First-principles data

compound & space group & system & functional & remark & result & lab value \\
\hline
hexagonal close-packed Pb & - & - & PET-OMat-S (machine-learned potential) & - & K$_{0}$ 40 GPa & bulk modulus 46.63 GPa (hcp, high-pressure phase, extrapolated to zero pressure, diamond anvil XRD) \\
Sc$_{3}$AlN$_{4}$ & Pmmm & - & GGA-PBEsol & - & atomic volume 10.5 Å³ per atom & - \\
ScGaN$_{2}$ & P3m1 & +1.5% equibiaxial strain in (11$\bar{2}$0) & HSEsol & - & calculated band-gap energy 3.28 eV & - \\
Zn$_{4}$SbB$_{3}$O$_{10}$ & Cm & ε_[100] = +3%, uniaxial & HSE06@PBE & - & calculated band-gap energy 3.42 eV & - \\
fcc Cu & - & - & PBE+rVV10L & - & atomic volume 11.8 Å³ per atom & volume 11.49 Å³/atom (180 K, diffraction) \\
MoB & I41/amd & -1.6% biaxial strain in the (001) plane & LDA & doubtful: the average over energy may be far from the value at the Fermi level itself, and can even change the other way & DOS near E$_{F}$ (about ±0.2 eV) 0.316 states/eV per atom & - \\
wurtzite AlSb & P63mc & -2.25% uniaxial strain along [0001], other dimensions held & HSE06@PBE & - & calculated lowest direct band-gap energy E$_{dir}$ 1.451 eV & unstrained AlSb (F-43m): smallest direct gap 2.27 eV (300 K) \\
Mg$_{2}$Ni & P6$_{2}$22 & under 20 GPa pressure & LAK & - & calculated band-gap energy 0.00 eV & - \\
AlBNP & P$\bar{6}$m2 & +2% equibiaxial strain in (0001) & PET-OMat-S+D3(BJ) (machine-learned potential) & - & atomic volume 14.7 Å³ per atom & - \\
Ga$_{2}$AsSb & P$\bar{4}$m2 & - & GGA-PBE & doubtful & Hill shear modulus 27.36 GPa; aggregate Young's modulus Y (VRH) 69.77 GPa; single-crystal elastic constant C11 82.24 GPa; single-crystal elastic constant C12 37.05 GPa; single-crystal elastic constant C13 35.80 GPa; single-crystal elastic constant C33 83.13 GPa & - \\
BaSrZr$_{2}$O$_{6}$ & P4/mmm & - & revPBE & doubtful: it includes the strain energy of another functional's geometry & E − E(Amm2) 0.10 meV per atom & - \\
GeZnO2 & P21/m & - & rVV10 & - & atomic volume 13.5 Å³ per atom & - \\
CoPt2NiSi4 & Pm & - & MACE-MPA-0 (machine-learned potential) & - & atomic volume 13.6 Å³ per atom & - \\
ZrAl$_{5}$C$_{6}$ & C2/m & shear strain of +4.5% between the [010] and [001] directions & LAK & - & DOS near E$_{F}$ (about ±0.4 eV) 0.490 states/eV per atom & - \\
LaAlSi & I4$_{1}$md & +2% equibiaxial strain in (001) & PBE+D3 & - & atomic volume 23.1 Å³ per atom & - \\
L10 FeNi & - & - & GGA-PBE & - & DOS near E$_{F}$ (about ±0.2 eV) 0.636 states/eV per atom; mean magnitude of the group velocity on the Fermi surface 4.658 10⁵ m/s; spin polarisation near the Fermi level -45.50 %; maximum local spin moment 2.631 μB; directionally averaged bare plasma frequency 6.333 eV; unscreened plasma energy in the basal plane 6.417 eV & Fe0.5Ni0.5 (alloy, Fm-3m): ordered moment 2.54 μB (single crystal, for Fe, 300 K, disordered, neutron scattering) \\
Sn$_{5}$MgO$_{6}$ & P4mm & under biaxial strain of +1.6% in the (001) plane, other dimensions fixed & PET-OMat-S+D3(BJ) (machine-learned potential) & - & E(ε) − E(0) 4.518 meV per atom; average in-plane stress (tensile positive) 2.582 GPa & - \\
WMoCo6 & P-6m2 & -0.8% biaxial strain in the (11-20) plane & WC & - & DOS near E$_{F}$ (about ±0.2 eV) 0.907 states/eV per atom; spin polarisation near the Fermi level -1.46 %; maximum local spin moment 0.226 μB & - \\
SnSiGe2 & P-4m2 & +2.4% uniaxial strain along [001] & GGA-PBE & - & E(ε) − E(0) 3.254 meV per atom; uniaxial stress σ (positive in tension) 1.758 GPa & - \\
B2 ScRu & - & ε_[001] = -1.2%, uniaxial & r²SCAN & - & DOS near E$_{F}$ (about ±0.2 eV) 0.845 states/eV per atom; mean magnitude of the group velocity on the Fermi surface 5.530 10⁵ m/s & - \\
HfV$_{3}$O$_{8}$ & Pmm2 & - & CHGNet 0.3.0 (machine-learned potential) & - & lowest zone-centre optic mode frequency (negative when imaginary) -266.8 cm-1 & - \\
CoPdGe$_{2}$ & Pmn2$_{1}$ & ε_[100] = -1.5%, uniaxial & GGA-PBEsol & - & a 3.351 angstrom; lattice parameter b 5.539 angstrom; c-axis length 6.128 angstrom; crystallographic density D$_{x}$ 9.069 g/cm³; mean nearest-neighbour distance 2.380 angstrom; shortest Pd–neighbor distance in the first coordination shell 2.377 angstrom & - \\
Ga$_{4}$Al$_{4}$Sb$_{3}$As$_{5}$ & Pm & - & GGA-PBEsol & - & atomic volume 24.9 Å³ per atom & - \\
B20 CoSi & - & under biaxial strain of +1% in the (001) plane, other dimensions fixed & GGA-PBE & - & E(ε) − E(0) 3.219 meV per atom; average in-plane stress (tensile positive) 4.814 GPa & - \\
W7Nb & C2/m & - & GGA-PBE & - & atomic volume 16.3 Å³ per atom & - \\
FeNi5 & P-3m1 & - & WC & - & net spin moment 0.94 μB/atom & - \\
Cd$_{4}$SSe$_{2}$Te & Pmm2 & ε = +2% along [010], all other strain components zero & PET-OMAD-S (machine-learned potential) & - & E(ε) − E(0) 2.731 meV per atom; uniaxial stress σ (positive in tension) 1.502 GPa & - \\
Na$_{2}$HPO$_{4}$ & P2$_{1}$ & ε_[010] = +0.5%, uniaxial & LDA & - & calculated lowest direct band-gap energy E$_{dir}$ 4.884 eV & - \\
Li3La & Fm-3m & - & PET-MAD-S 1.6 (machine-learned potential) & without LO-TO splitting & highest optical phonon frequency at Γ 292 cm-1 & - \\
MgSnZn$_{2}$O$_{4}$ & P$\bar{4}$2m & under 4 GPa pressure & WC & doubtful & harmonic average of the effective mass of holes over crystal directions 1.641 m0 & - \\
Ni9Pt2Pd & P4/mmm & - & PW91 & - & net spin moment 0.60 μB/atom & - \\
Ti$_{2}$NbTa$_{2}$C$_{5}$ & R3m & - & PET-MAD-S 1.6 (machine-learned potential) & - & atomic volume 10.8 Å³ per atom & - \\